DFT results

LaYMo2N6 (space group No. 38), -2.25% (010) biaxial strain, out-of-plane dimension fixed
functional: HISS
theoretical lowest direct band-gap energy E_dir: 2.183 eV

LiBeP (space group No. 166)
functional: SCAN+rVV10
remark: doubtful: the cell isn't fully relaxed
theoretical lowest direct band-gap energy E_dir: 2.601 eV

ZnCdSe2 (space group No. 8), pressurized to 1 GPa
functional: GLLB-SC
theoretical lowest direct band-gap energy E_dir: 1.724 eV
measured: ZnCdSe2 (alloy, F-43m) at ambient pressure: band gap = 2.1 eV (experimental value quoted from Adachi's 2009 compilation)

Rb2Ag2SeTe (space group P-6m2), -3% biaxial strain in the (10-10) plane
functional: r2SCAN+SOC
remark: doubtful: the gap is so narrow that the bands may be crossed or inverted
theoretical lowest direct band-gap energy E_dir: 0.127 eV

Ca2Pb (space group Fm-3m)
functional: M08-SO
theoretical lowest direct band-gap energy E_dir: 2.945 eV
measured: Ca2Pb (Pnma): band gap = 0.46 eV (temperature dependence of resistivity)

Hg2ZnSSe2 (space group Imm2)
functional: DFT (r2SCAN)
remark: doubtful: the gap is so narrow that the bands may be crossed or inverted
theoretical lowest direct band-gap energy E_dir: 0.075 eV

KNaSrSn (space group No. 216)
functional: hybrid DFT (HSE06)
theoretical lowest direct band-gap energy E_dir: 1.318 eV

HgGa4P4S (space group No. 160)
functional: DD-RSH-CAM
theoretical lowest direct band-gap energy E_dir: 2.151 eV